| formula | symmetry | system | observed | method | remark | result |
|---|---|---|---|---|---|---|
| BaPb$_{2}$Zr$_{2}$TiO$_{9}$ | P3m1 | - | - | DFT-PBE | - | hole mass (harmonic mean over directions) 1.707 m_e; highest zone-centre vibration of the computed cell 765.3 cm⁻¹ |
| α-cristobalite SiO2 | P41212 | (001) surface, 5.3 Å film | bulk SiO2 (P42/mnm): optical gap = 8.75 eV (single crystal, 290 K, optical absorption threshold) | DFT-PBEsol | - | calculated smallest direct gap 3.402 eV |
| Ti$_{3}$VO$_{8}$ | Cmmm | $\mathrm{Bi_{Ti}}$ center (site 1 of 2), 1/6 substitution | - | LAK | doubtful: it includes the strain energy of another functional's geometry | substitution energy 7.25 eV |
| ThRu$_{2}$ | I4$_{1}$/amd | $\mathrm{Ru_{Th}}^{×}$ center, (001) biaxial strain ε = +1%, 24-atom cell, Th-rich limit | - | DFT-PBEsol | - | formation energy 3.01 eV |
| BaMgGe(100) | P4/nmm | film thickness 9.3 Å | - | DFT-PBE | - | work function 2.56 eV |
| TaNb$_{2}$Si$_{6}$ | C222 | - | - | DFT-PBE | - | density 6.708 g/cm³; mean distance to the nearest neighbour 2.587 Å; lattice constant a 4.813 Å; lattice constant b 8.332 Å; lattice constant c 6.609 Å; mean distance from Ta to its 10 nearest neighbours 2.718 Å |
| LaAlRu | Imma | - | - | DFT-PBE | - | density 7.317 g/cm³; mean distance to the nearest neighbour 2.748 Å; lattice constant a 5.877 Å; lattice constant b 5.910 Å; lattice constant c 6.977 Å; mean distance from Ru to its 6 nearest neighbours 2.748 Å |
| In5AlSb6 | P1 | Zn substituting for In (site 1 of 5), 1 in 10 | - | DFT-PBE | - | calculated gap between filled and empty levels 0.000 eV |
| Sn$_{2}$HfGe$_{3}$Si$_{2}$O$_{16}$ | Pmm2 | - | - | DFT-PBE | doubtful: it includes the strain energy of another functional's geometry | energy of mixing from SnGe2SiO8 and SnHf2SiO8 in the Imm2 structure 15.28 meV/atom |
| WSSe | R3m | nanosheet, 2L | - | PBE+D3(BJ) | doubtful | electron affinity 4.52 eV |
| LiRhB2 | P-6m2 | P substituting for B, 1 in 12 | - | DFT-r2SCAN | doubtful: the average over energy may be far from the value at the Fermi level itself, and can even change the other way | density of states within about 0.4 eV of the Fermi level 0.341 states/eV per atom |
| Cs2CdSe2O6 | R-3m | - | a = 5.825, c = 20.801 Å (298 K, diffraction) | DFT-PBEsol | - | lattice constant a 5.826 Å; lattice constant c 20.70 Å; density 5.176 g/cm³; mean distance to the nearest neighbour 2.045 Å; mean distance from Se to its 3 nearest neighbours 1.722 Å |
| VW2NbS8 | Pmm2 | P substituting for S (site 3 of 4), 1 in 16 | - | vdW-DF | - | density of states within about 0.4 eV of the Fermi level 0.389 states/eV per atom; spin polarisation near the Fermi level -16.41 %; net spin moment of the cell 3.089 μB; largest spin moment on one atom 1.059 μB |
| ordered Ba$_{0.5}$Sr$_{0.5}$TiO$_{3}$ | Fm$\bar{3}$m | - | - | CHGNet 0.3.0 (machine-learned potential) | - | volume 12.7 Å³/atom |
| Y$_{3}$ScO$_{6}$ | R3 | $\mathrm{Hf_{Y}}$ center (site 3 of 3), 1/9 substitution | - | DFT-r2SCAN | - | calculated widest gap near the Fermi level 4.713 eV; calculated gap between filled and empty levels 0.000 eV |
| ordered Hf$_{0.5}$Ti$_{0.5}$GeSi(100) | C2 | film thickness 6.6 Å | - | PET-OMat-S (machine-learned potential) | - | surface energy 1.48 J/m2 |